According to anisotropic Eliashberg theory in PBEsol, ScMg2Zr2 in I4/mmm has a superconducting transition temperature from anisotropic Eliashberg theory of 1.1 K.

At the r2SCAN+rVV10 level, α-GeSe shows a mean atomic volume of 23.6 Å³ per atom. Experimentally, it has a volume of 22.57 Å³/atom (diffraction).